DFT results

Q: What does DFT-PBEsol give for Ni$_{5}$Ti (Cmmm, orthorhombic)?
A: The volume per atom is 11.0 Å^3/atom.

Task: estimate the rVV10 result for Mo$_{2}$ZrSe$_{4}$Te$_{2}$ (Cm, monoclinic) (biaxial ε$_{∥}$ = +1.5%, (010) plane).
Answer: electronic DOS in a window of about ±0.2 eV centered on the Fermi energy 0.509 states/eV per atom, E$_{strain}$ 2.714 meV/atom and mean in-plane stress (negative in compression) 1.183 GPa

Q: What does r2SCAN+D3(BJ) give for tin(IV) fluoride (SnF$_{4}$) (C2/c, monoclinic) (remark: doubtful)?
A: The volume per atom is 10.9 Å^3/atom.
As measured, SnF4 (I4/mmm) has a volume of 13.01 Å³/atom (diffraction).

Q: What does PET-MAD-S 1.6 (machine-learned potential) give for NiAs-type SnPt (shear strain of +1.2% between the [11-20] and [1-100] directions)?
A: The E$_{strain}$ is 0.216 meV/atom and the τ is 0.301 GPa.